Calculated properties

- orthorhombic ZnAs, P = 16 GPa: HLE17 calculated band gap 0.98 eV [experiment: ZnAs (Pbca) at ambient pressure: band gap = 0.9 eV (diffuse reflectance)]
- tetragonal Al3 Ta2 in P4/m, no. 83: r2SCAN-L formation energy -0.28 eV per atom [experiment: Al3 Ta2 (phase not stated): formation enthalpy = -94.6 kJ/mol (298 K, Knudsen effusion mass spectrometry)]
- triclinic As1 Ga1 In2 P1 Sb1 in P1, no. 1: CAM-B3LYP energy of mixing from In2GaAs2Sb and In2GaP2Sb in the Cm structure -4.445 meV/atom
- rhombohedral Al1 Ga1 S6 Zn3 in R3m, no. 160: MACE-MPA-0 (machine-learned potential) lowest optical phonon at the zone centre (negative if imaginary) 40.68 cm⁻¹
- Heusler NbRu$_2$Al, ε$_{biax}$ = +1.5% in the (001) plane: HSE volume 14.7 Å³ per atom [experiment: unstrained NbRu2Al (Fm-3m): volume = 14.43 Å³/atom (diffraction)]
- cubic Al1 Ca2 O6 Ta1 in Fm$\bar{3}$m, no. 225: LDA volume 11.0 Å³ per atom
- monoclinic ordered Zr$_{0.5}$Ti$_{0.5}$Ta$_2$Mo$_3$ in C2/m, no. 12, P = 7.5 GPa: HSE density of states within about 0.4 eV of the Fermi level 0.827 states/eV per atom
- hexagonal Ag1 Au5 in P$\bar{6}$m2, no. 187: r²SCAN resistivity from phonons at 300 K (in the basal plane) 3.027 μΩ cm, resistivity from phonons at 300 K (along c) 4.947 μΩ cm, electron-phonon coupling constant λ 0.232, electrons' mean free path at 300 K 26.48 nm
- SrCaO2 in I41/amd, +3% uniaxial strain along [110], other dimensions held: r²SCAN static dielectric constant 26.6
- cubic Te1 Zr3 in Pm$\bar{3}$n, no. 223: GGA-PBEsol bulk modulus 109 GPa
- HgCN2 in P21/c, -2.4% uniaxial strain along [001]: r2SCAN+rVV10 longest distance from N to its first shell of neighbours 1.280 Å, mean transverse strain 0.580 %
- hexagonal Al1 Ca1 Mg1 in P$\bar{6}$2m, no. 189: HSE (remark: doubtful: it includes the strain energy of another functional's geometry) formation energy -0.17 eV per atom